Simulation summary

According to DFT (PBEsol), zinc-blende CdS (space group F-43m) (at 4 GPa) has a unit-cell parameter a of 5.715 angstrom, a crystal density of 5.142 g cm⁻³, a ⟨d_NN⟩ of 2.474 angstrom, a minimum first-shell coordination distance d_min of Cd of 2.474 angstrom, a longest center-to-vertex distance in the Cd coordination polyhedron of 2.474 angstrom and a volume change of -5.498 %. In experiments on CdS (cF8, F-43m) at ambient pressure, a = 5.83 Å. In experiments on CdS (cubic, F-43m) at ambient pressure, the density is 4.82 g/cm³.

At the DFT (PBEsol) level, α-Ti (space group P63/mmc, #194) (at 9 GPa) shows a unit-cell parameter a of 2.836 angstrom, a lattice parameter c of 4.490 angstrom, a crystal density of 5.083 g cm⁻³, a ⟨d_NN⟩ of 2.779 angstrom, a minimum first-shell coordination distance d_min of Ti of 2.779 angstrom and a longest center-to-vertex distance in the Ti coordination polyhedron of 2.836 angstrom. As measured, Ti (hcp, P63/mmc) at ambient pressure has a = 2.95, c = 4.69 Å (293 K, derived from rounded cell volume and c/a). As measured, Ti (hexagonal, P63/mmc) at ambient pressure has a density of 4.54 g/cm³.

According to rev-vdW-DF2, hexagonal graphite (C) (+1.2% biaxial strain in the (0001) plane) has a unit-cell parameter a of 2.495 angstrom, a lattice parameter c of 6.593 angstrom, a crystal density of 2.245 g cm⁻³, a ⟨d_NN⟩ of 1.440 angstrom, a minimum first-shell coordination distance d_min of C of 1.440 angstrom and a longest center-to-vertex distance in the C coordination polyhedron of 1.440 angstrom. As measured, unstrained C (2H graphite, P63/mmc) has a = 2.46, c = 6.708 Å. As measured, unstrained C (hexagonal diamond, P63/mmc) has a density of 3.51 g/cm³ (theoretical density).

At the DFT (PBEsol) level, Ba2CuO2Cl (space group R-3m, #166) (+1% uniaxial strain along [0001]) shows a unit-cell parameter a of 4.220 angstrom, a lattice parameter c of 28.40 angstrom, a crystal density of 4.613 g cm⁻³, a ⟨d_NN⟩ of 2.293 angstrom, a minimum first-shell coordination distance d_min of Cl of 3.300 angstrom and a longest center-to-vertex distance in the Cl coordination polyhedron of 3.300 angstrom. In the lab, unstrained Ba2CuO2Cl (R-3m) shows a = 4.264, c = 28.57 Å (diffraction).